First-principles data

| compound | symmetry | functional | result | measured |
|---|---|---|---|---|
| cubic CdMg$_{3}$S$_{4}$ | No. 215 | HSE06 | theoretical least direct gap 3.77 eV; theoretical band gap with spin-orbit coupling 3.74 eV | - |
| monoclinic Cs$_{2}$P$_{4}$SnZn$_{3}$ | No. 8 | HSE06 | theoretical least direct gap 0.82 eV | - |
| MgZrN2 | R-3m | HSE06 | theoretical least direct gap 3.17 eV; theoretical band gap with spin-orbit coupling 2.01 eV | - |
| monoclinic HgMg$_{2}$Se$_{3}$ | No. 9 | HSE06 | theoretical least direct gap 2.15 eV | - |
| tetragonal GdKNaNbO$_{5}$ | No. 129 | HSE06 | theoretical least direct gap 4.73 eV; theoretical band gap with spin-orbit coupling 4.72 eV | - |
| monoclinic BaO$_{9}$V$_{4}$ | No. 13 | HSE06 | theoretical least direct gap 2.73 eV; density 4.75 g/cm³; energy above competing phases 21 meV/atom | - |
| orthorhombic perovskite CdO$_{3}$Sn | - | HSE06 | theoretical least direct gap 2.57 eV; theoretical band gap with spin-orbit coupling 2.57 eV | band gap = 3.0 eV (powder) |
| orthorhombic AlInO$_{4}$Zn | No. 63 | r2SCANh | theoretical least direct gap 3.34 eV; theoretical band gap with spin-orbit coupling 3.17 eV; density 5.63 g/cm³; energy above competing phases 93 meV/atom | - |
| orthorhombic LiO$_{4}$PRb$_{2}$ | No. 36 | HSE06 | theoretical least direct gap 6.38 eV; theoretical band gap with spin-orbit coupling 6.35 eV | - |
| monoclinic Ca$_{2}$GaO$_{6}$Ta | No. 11 | HSE06 | theoretical least direct gap 5.21 eV | - |
| orthorhombic B$_{4}$CrY | No. 55 | PBEsol | theoretical least direct gap 0.11 eV | band gap = 0.17 eV |
| Ag2ZnSiO4 | Pc | HSE06 | theoretical least direct gap 2.30 eV; theoretical band gap with spin-orbit coupling 2.17 eV; density 5.87 g/cm³; energy above competing phases 12 meV/atom | - |